Calculated properties

Q: What does HSE06@PBE give for ZnSnO3 [C2/m]?
A: The calculated band gap E_g is 2.4 eV.
In the lab, ZnSnO3 (phase not stated) shows a band gap of 3.5 eV (1e+20 carriers per cm³).

Task: estimate the PBE result for a (11-20) slab of PdNiAl3 [P3m1] (4.1 Å thick film).
Answer: calculated band gap E_g 0.0 eV

Q: What does PBEsol give for ordered Si0.5Sn0.5 [Pm]?
A: The calculated band gap E_g is 0.0 eV.

Task: estimate the HSE06 result for a thin film exposing the (110) face of SiO2 (film thickness ~11 Å).
Answer: calculated band gap E_g 5.5 eV

Task: estimate the HSE06@PBE result for a (001) slab of rock-salt CaO (7.2 Å thick film).
Answer: calculated band gap E_g 4.2 eV
In experiments on bulk CaO (Fm-3m), the band gap is 6.9 eV (direct, from optical data).

Q: What does HSEsol give for a (11-20) slab of TlIn2P3 [P3m1] (6.3 Å thick film)?
A: The calculated band gap E_g is 1.1 eV.

Q: What does HSE06@PBE give for ordered Si0.5Ge0.5 [R3m]?
A: The calculated band gap E_g is 1.0 eV.
Measurements on Si0.5Ge0.5 (alloy, amorphous) find an optical gap of 1.45 eV (film, hydrogenated a-Si,Ge:H, about 50 at.% Ge, glow discharge, Tauc plot).

Q: What does PBEsol0 give for ScCdInC2 [P-4m2]?
A: The calculated band gap E_g is 1.6 eV.

Q: What does PBE give for the (010) surface of MnRuP2 [Pmc21] (6.1 Å film)?
A: The calculated band gap E_g is 0.0 eV.

Task: estimate the r²SCAN+rVV10 result for TaVNbTe6 [Cm].
Answer: calculated band gap E_g 0.0 eV

Q: What does r²SCAN give for a thin film exposing the (100) face of CaBGeP (around 8 Å in thickness, indices relative to the ordered structure's axes)?
A: The calculated band gap E_g is 0.0 eV.

Task: estimate the r²SCAN+rVV10 result for MoSeTe [P63mc].
Answer: calculated band gap E_g 0.8 eV

Q: What does PBEsol give for the (110) surface of beta-Mg2P2O7 [C2/m] (5.0 Å film)?
A: The calculated band gap E_g is 4.6 eV.

Task: estimate the r²SCAN result for a (11-20) slab of La2SSe2 [P-6m2] (4.6 Å thick film).
Answer: calculated band gap E_g 1.5 eV

Task: estimate the r²SCAN result for TiW2 [Fmmm].
Answer: calculated band gap E_g 0.0 eV

Task: estimate the PBEsol result for NaBiZrTiO6 [Cm].
Answer: calculated band gap E_g 3.1 eV

Task: estimate the HSE06 result for spinel CdAl2O4 [Fd-3m].
Answer: calculated band gap E_g 4.5 eV

Q: What does PBE0@PBE give for ZrS2 [P21/c]?
A: The calculated band gap E_g is 2.2 eV.
When ZrS2 (phase not stated) is measured, the band gap is 1.68 eV (single crystal, 298 K, indirect, E perpendicular to c, optical transmission).

Task: estimate the HSE06@PBE result for the (110) surface of zinc-blende CdTe [F-43m] (9.1 Å film).
Answer: calculated band gap E_g 2.1 eV
As measured, bulk CdTe (cubic, F-43m) has a band gap of 1.45 eV.

Task: estimate the HSEsol result for SnScSbS4 [F222].
Answer: calculated band gap E_g 0.3 eV

Q: What does HSE06@PBE give for ordered Sn0.25Si0.25Ge0.5O2 [C2]?
A: The calculated band gap E_g is 4.9 eV.

Q: What does r²SCAN give for a (100) slab of ordered ZnS0.6Te0.4 [C2] (13.4 Å thick film)?
A: The calculated band gap E_g is 1.6 eV.

Q: What does MS2 give for a (11-20) slab of rhombohedral GeTe (8.5 Å thick film)?
A: The calculated band gap E_g is 0.7 eV.
Experiment gives bulk GeTe (R3m) an optical gap of 0.5 eV.

Q: What does r²SCAN+D3(BJ) give for a sheet of tetradymite-type Bi2SeTe2 [R-3m] (1 layer)?
A: The calculated band gap E_g is 1.2 eV.
Experiment gives bulk Bi2SeTe2 (R-3m) a band gap of 0.3 eV.

Q: What does HSE06@PBE give for a (110) slab of tetragonal SiS2 (10.0 Å thick film)?
A: The calculated band gap E_g is 3.6 eV.

Q: What does rev-vdW-DF2 give for HfZr2S6 [C2/m]?
A: The calculated band gap E_g is 0.7 eV.

Q: What does HSE06 give for TiSiO4 [Cmmm]?
A: The calculated band gap E_g is 2.6 eV.

Q: What does r²SCAN+SOC give for a (010) slab of VW3 [Cmmm] (11.1 Å thick film)?
A: The calculated band gap E_g is 0.0 eV.

Task: estimate the RPBE+D3 result for an atomically thin sheet of ordered In0.25Ga0.75Se [Cm] (1-layer).
Answer: calculated band gap E_g 1.9 eV

Task: estimate the HSEsol result for the (010) surface of NaAgH2F4 [C2/m] (3.5 Å film).
Answer: calculated band gap E_g 5.0 eV

Task: estimate the PBE result for a (10-10) slab of hcp Au (10.1 Å thick film).
Answer: calculated band gap E_g 0.0 eV
In experiments on bulk Au (Fm-3m), the band gap is 0 eV (a metal, no gap).

Task: estimate the LDA result for a (100) slab of ordered W0.4Mo0.6 [C2/m] (6.5 Å thick film).
Answer: calculated band gap E_g 0.0 eV